Relaxed structures from a DFT study of Mn on In's site in In2O3 (Ia-3); C2-symmetric In site

They can include metastable forms, forms that only their symmetry keeps from distorting, and reference structures, such as a clean host or a free molecule. Many lattices were held, and may come from another functional.

A supercell with the defect (31 In, 1 Mn and 48 O atoms, charge +1, net moment 3 μB), relaxed in r2SCAN:
80
Lattice="0 0 -10.1756 0 10.1756 0 10.1756 0 0" pbc="T T T"
In 0.043 0.034 -10.157
In 5.083 0.031 -10.162
In 2.516 2.886 -10.16
In 7.643 7.306 -10.167
In 2.568 8.014 -10.142
O 6.501 3.748 -9.198
O 1.43 6.483 -9.188
O 8.829 8.844 -9.195
O 3.481 1.254 -9.066
O 6.427 0.987 -8.752
O 9.212 1.431 -8.834
O 0.961 3.696 -8.836
O 6.027 6.548 -8.842
O 3.74 4.083 -8.746
O 8.821 6.078 -8.742
O 4.084 8.928 -8.707
O 1.514 9.302 -8.629
In 5.075 2.53 -7.972
In 0.028 7.64 -7.954
Mn 2.927 0 -7.633
In 7.986 0 -7.632
In 2.202 5.088 -7.632
In 7.28 5.088 -7.632
In 0.027 2.536 -7.309
In 5.075 7.646 -7.292
O 1.515 0.873 -6.635
O 4.083 1.247 -6.558
O 8.821 4.097 -6.522
O 3.741 6.093 -6.517
O 6.427 9.188 -6.511
O 6.027 3.627 -6.421
O 0.961 6.478 -6.427
O 9.212 8.745 -6.429
O 3.481 8.922 -6.2
O 8.83 1.331 -6.068
O 1.43 3.693 -6.076
O 6.502 6.427 -6.065
In 2.568 2.162 -5.122
In 7.643 2.869 -5.097
In 5.087 5.091 -5.081
In 10.168 5.064 -5.085
In 2.517 7.29 -5.104
In 7.638 7.959 -5.078
In 0.043 10.142 -5.107
In 5.083 10.144 -5.102
O 6.515 1.329 -4.139
O 3.66 3.726 -4.138
O 8.75 6.421 -4.111
O 1.438 8.819 -4.088
O 0.989 1.412 -3.791
O 9.2 3.648 -3.75
O 3.756 0.952 -3.7
O 6.432 4.11 -3.666
O 1.336 6.051 -3.666
O 4.1 6.529 -3.75
O 6.043 8.742 -3.748
O 8.839 9.198 -3.664
In 5.09 2.546 -2.899
In 0.003 7.631 -2.866
In 2.214 0 -2.544
In 7.297 0 -2.544
In 2.878 5.088 -2.544
In 7.969 5.088 -2.544
In 0.003 2.545 -2.222
In 5.09 7.63 -2.189
O 8.839 0.978 -1.424
O 1.336 4.124 -1.422
O 6.432 6.065 -1.422
O 3.756 9.224 -1.389
O 6.044 1.433 -1.34
O 4.099 3.647 -1.338
O 9.201 6.528 -1.338
O 0.989 8.764 -1.298
O 1.439 1.357 -1
O 8.75 3.754 -0.977
O 3.661 6.45 -0.95
O 6.515 8.846 -0.948
In 7.639 2.217 -0.009
In 5.087 5.084 -0.007
In 10.168 5.111 -0.003

A supercell with the defect (63 In, 1 Mn and 96 O atoms, charge +1, net moment 3 μB), relaxed in r2SCAN:
160
Lattice="-10.1756 -10.1756 0 -10.1756 0 -10.1756 0 -10.1756 -10.1756" pbc="T T T"
In -20.305 -20.32 -20.328
O -11.514 -11.517 -19.375
O -14.289 -13.839 -19.011
O -16.608 -16.276 -18.926
In -13.066 -15.27 -17.81
In -12.353 -10.176 -17.807
In -15.26 -12.722 -17.466
In -10.144 -7.638 -17.482
O -8.659 -9.299 -16.813
O -16.269 -19.102 -16.732
O -16.608 -14.301 -16.694
O -13.899 -11.148 -16.691
O -14.326 -16.726 -16.6
O -11.127 -11.603 -16.608
O -18.918 -16.655 -16.251
O -13.839 -13.929 -16.236
O -11.514 -8.835 -16.24
In -12.726 -17.476 -15.264
In -15.265 -15.268 -15.262
In -10.185 -15.277 -15.258
In -17.807 -13.067 -15.262
In -12.716 -12.381 -15.26
In -15.256 -10.176 -15.267
In -10.129 -10.206 -15.286
In -7.607 -8.013 -15.299
In -10.171 -5.098 -15.267
O -13.854 -19.022 -14.308
O -16.69 -16.634 -14.315
O -11.607 -13.925 -14.292
O -8.737 -11.528 -14.284
O -13.819 -8.832 -14.3
O -9.188 -8.76 -13.968
O -11.157 -16.698 -13.921
O -16.236 -13.846 -13.91
O -14.292 -11.601 -13.914
O -6.427 -9.224 -13.877
O -11.137 -6.52 -13.924
O -13.923 -16.24 -13.84
O -19.005 -14.298 -13.841
O -8.84 -14.295 -13.839
O -11.509 -11.147 -13.847
In -15.263 -17.812 -13.069
In -10.18 -12.723 -13.058
In -17.462 -15.263 -12.72
In -12.384 -15.263 -12.72
In -13.057 -10.178 -12.721
In -7.968 -10.18 -12.721
In -2.881 -10.173 -12.718
In -12.371 -5.088 -12.72
In -10.18 -17.804 -12.381
In -15.263 -12.715 -12.37
In -5.084 -12.726 -12.37
In -10.165 -7.634 -12.393
O -11.51 -19.38 -11.592
O -8.84 -16.232 -11.6
O -13.923 -14.287 -11.6
O -16.603 -11.127 -11.563
O -6.422 -11.145 -11.604
O -11.519 -9.198 -11.61
O -8.829 -6.053 -11.599
O -11.157 -13.829 -11.518
O -19.363 -11.591 -11.472
O -9.201 -11.598 -11.521
O -4.117 -8.75 -11.525
O -14.305 -8.741 -11.511
O -6.06 -6.506 -11.53
O -11.138 -3.656 -11.515
O -8.747 -8.826 -11.169
O -11.593 -6.427 -11.152
O -11.607 -16.602 -11.148
O -16.69 -13.893 -11.125
O -6.512 -13.928 -11.148
O -13.853 -11.505 -11.131
O -3.643 -11.519 -11.139
In -7.657 -17.469 -10.159
In -15.265 -15.259 -10.177
In -10.185 -15.25 -10.181
In -12.726 -13.051 -10.175
In -7.63 -12.375 -10.176
In -10.177 -10.172 -10.179
In -5.08 -10.175 -10.172
In -15.274 -10.144 -10.166
In -12.713 -7.963 -10.182
In -2.541 -7.97 -10.179
In -7.631 -7.285 -10.177
In -15.26 -5.096 -10.181
In -10.171 -5.077 -10.173
In -12.7 -2.882 -10.167
In -17.782 -12.339 -10.141
O -8.75 -13.915 -9.204
O -11.608 -11.509 -9.201
O -6.508 -8.826 -9.207
O -13.845 -6.437 -9.199
O -3.663 -6.422 -9.203
O -8.743 -3.697 -9.189
O -16.875 -8.927 -9.062
O -9.213 -16.669 -8.837
O -14.327 -13.801 -8.839
O -6.055 -11.599 -8.831
O -8.833 -11.143 -8.751
O -13.943 -9.19 -8.754
O -11.157 -8.746 -8.834
O -0.952 -8.748 -8.831
O -9.204 -6.5 -8.831
O -11.535 -14.281 -8.75
O -16.269 -11.425 -8.707
O -3.724 -9.203 -8.748
O -6.432 -6.051 -8.745
O -11.513 -4.109 -8.741
O -8.658 -0.877 -8.627
In -10.178 -12.717 -7.974
In -15.278 -7.647 -7.973
In -5.084 -7.629 -7.973
In -10.143 -2.537 -7.957
In -7.974 -15.263 -7.638
Mn -17.423 -10.176 -7.632
In -12.387 -10.176 -7.632
In -7.287 -10.176 -7.632
In -7.974 -5.088 -7.626
In -2.891 -5.082 -7.63
In -10.178 -7.635 -7.29
In -5.103 -2.528 -7.29
O -13.943 -11.161 -6.51
O -8.833 -9.208 -6.512
O -11.535 -6.071 -6.514
O -1.337 -6.067 -6.522
O -6.433 -4.075 -6.513
O -9.204 -13.851 -6.432
O -11.157 -11.605 -6.429
O -6.056 -8.752 -6.432
O -4.113 -6.512 -6.429
O -9.214 -3.682 -6.426
O -6.699 -1.25 -6.202
O -6.507 -11.526 -6.056
O -11.609 -8.842 -6.063
O -8.75 -6.436 -6.059
O -3.67 -3.738 -6.064
In -12.713 -12.388 -5.081
In -10.177 -10.179 -5.085
In -7.63 -7.977 -5.087
In -2.524 -7.294 -5.096
In -5.084 -5.08 -5.082
In -7.657 -2.883 -5.105
In -5.099 -0.032 -5.098
O -8.746 -11.525 -4.095
O -6.512 -6.424 -4.116
O -1.418 -3.749 -4.112
O -6.073 -3.637 -3.759
O -4.129 -1.435 -3.752
O -11.519 -11.153 -3.654
O -6.422 -9.206 -3.66
O -9.202 -8.753 -3.743
O -3.738 -6.06 -3.663
In -10.165 -12.718 -2.87
In -5.084 -7.626 -2.894
In -7.968 -10.171 -2.542
In -7.297 -5.088 -2.544
O -3.738 -4.116 -1.424
O -6.072 -6.539 -1.328
O -8.737 -8.824 -0.979

A supercell with the defect (31 In, 1 Mn and 48 O atoms, charge +1, net moment 3 μB), relaxed in HSE06:
80
Lattice="0 0 -10.1514 0 10.1514 0 10.1514 0 0" pbc="T T T"
In 0.043 0.034 -10.134
In 5.076 0.029 -10.138
In 2.512 2.881 -10.136
In 7.627 7.286 -10.143
In 2.561 7.996 -10.119
O 6.487 3.74 -9.175
O 1.426 6.469 -9.164
O 8.812 8.823 -9.171
O 3.483 1.253 -9.046
O 9.192 1.427 -8.813
O 0.963 3.69 -8.815
O 6.016 6.532 -8.819
O 6.416 0.986 -8.733
O 3.732 4.071 -8.727
O 8.8 6.065 -8.723
O 4.075 8.909 -8.683
O 1.517 9.278 -8.611
In 5.067 2.525 -7.956
In 0.029 7.62 -7.936
Mn 2.929 0 -7.614
In 7.972 0 -7.614
In 2.198 5.076 -7.614
In 7.264 5.076 -7.614
In 0.028 2.531 -7.291
In 5.067 7.626 -7.272
O 1.518 0.873 -6.616
O 4.075 1.241 -6.546
O 8.8 4.087 -6.505
O 3.733 6.081 -6.501
O 6.416 9.165 -6.494
O 6.016 3.619 -6.408
O 0.963 6.461 -6.413
O 9.192 8.725 -6.414
O 3.483 8.898 -6.182
O 8.813 1.329 -6.057
O 1.427 3.682 -6.063
O 6.488 6.412 -6.051
In 2.561 2.155 -5.108
In 7.627 2.865 -5.084
In 5.076 5.078 -5.07
In 10.146 5.053 -5.072
In 2.512 7.271 -5.091
In 7.622 7.94 -5.066
In 0.043 10.117 -5.093
In 5.076 10.122 -5.089
O 6.501 1.328 -4.128
O 3.655 3.715 -4.128
O 8.732 6.406 -4.1
O 1.435 8.796 -4.076
O 0.988 1.406 -3.78
O 3.748 0.951 -3.693
O 9.179 3.64 -3.741
O 6.418 4.099 -3.658
O 1.335 6.038 -3.658
O 4.09 6.511 -3.74
O 6.032 8.722 -3.738
O 8.818 9.173 -3.656
In 5.08 2.541 -2.893
In 0.005 7.612 -2.861
In 2.21 0 -2.538
In 7.28 0 -2.538
In 2.874 5.076 -2.538
In 7.953 5.076 -2.538
In 0.005 2.54 -2.215
In 5.08 7.611 -2.182
O 8.818 0.979 -1.42
O 1.335 4.113 -1.418
O 6.419 6.052 -1.417
O 3.748 9.201 -1.383
O 6.032 1.429 -1.338
O 4.09 3.641 -1.336
O 9.18 6.512 -1.335
O 0.988 8.746 -1.296
O 1.436 1.355 -0.999
O 8.732 3.745 -0.976
O 3.655 6.437 -0.948
O 6.501 8.823 -0.947
In 7.622 2.211 -0.01
In 5.076 5.073 -0.006
In 10.146 5.099 -0.004

A supercell with the defect (31 In, 1 Mn and 48 O atoms, charge +1, net moment 3 μB), relaxed in PBEsol:
80
Lattice="0 0 -10.1698 0 10.1698 0 10.1698 0 0" pbc="T T T"
In 5.082 0.031 -10.154
In 2.518 2.884 -10.152
In 7.64 7.299 -10.161
In 0.047 0.033 -10.149
In 2.57 8.013 -10.134
O 6.497 3.744 -9.191
O 1.431 6.48 -9.182
O 8.827 8.839 -9.189
O 3.476 1.245 -9.051
O 9.208 1.428 -8.829
O 0.964 3.696 -8.83
O 6.029 6.54 -8.836
O 6.427 0.988 -8.748
O 3.74 4.077 -8.742
O 8.819 6.077 -8.738
O 4.078 8.927 -8.699
O 1.519 9.302 -8.622
In 5.074 2.527 -7.967
In 0.031 7.637 -7.953
Mn 2.928 0 -7.628
In 7.987 0 -7.627
In 2.201 5.085 -7.627
In 7.276 5.085 -7.627
In 0.031 2.533 -7.302
In 5.073 7.643 -7.289
O 1.52 0.867 -6.633
O 4.077 1.243 -6.557
O 8.819 4.093 -6.517
O 3.741 6.093 -6.512
O 6.427 9.182 -6.506
O 6.028 3.628 -6.418
O 0.965 6.473 -6.425
O 9.207 8.741 -6.426
O 3.475 8.924 -6.206
O 8.828 1.331 -6.065
O 1.432 3.69 -6.073
O 6.498 6.426 -6.064
In 2.57 2.157 -5.12
In 7.64 2.87 -5.094
In 5.086 5.089 -5.078
In 10.165 5.061 -5.082
In 2.518 7.287 -5.103
In 7.636 7.956 -5.075
In 0.047 10.136 -5.106
In 5.082 10.139 -5.101
O 6.511 1.329 -4.136
O 3.662 3.724 -4.134
O 8.749 6.418 -4.108
O 1.439 8.814 -4.085
O 0.993 1.409 -3.787
O 3.757 0.952 -3.699
O 9.196 3.648 -3.747
O 6.431 4.107 -3.665
O 1.338 6.05 -3.667
O 4.098 6.525 -3.748
O 6.043 8.738 -3.746
O 8.837 9.193 -3.664
In 5.089 2.545 -2.899
In 0.005 7.626 -2.867
In 2.214 0 -2.543
In 7.293 0 -2.542
In 2.88 5.085 -2.543
In 7.969 5.085 -2.543
In 0.005 2.543 -2.218
In 5.089 7.625 -2.186
O 8.837 0.978 -1.42
O 1.338 4.12 -1.418
O 6.431 6.062 -1.42
O 3.757 9.218 -1.388
O 6.043 1.43 -1.339
O 4.097 3.645 -1.337
O 9.197 6.523 -1.338
O 0.993 8.76 -1.298
O 1.44 1.356 -1
O 8.75 3.752 -0.977
O 3.663 6.446 -0.951
O 6.511 8.841 -0.948
In 7.636 2.214 -0.01
In 5.086 5.081 -0.007
In 10.165 5.108 -0.003
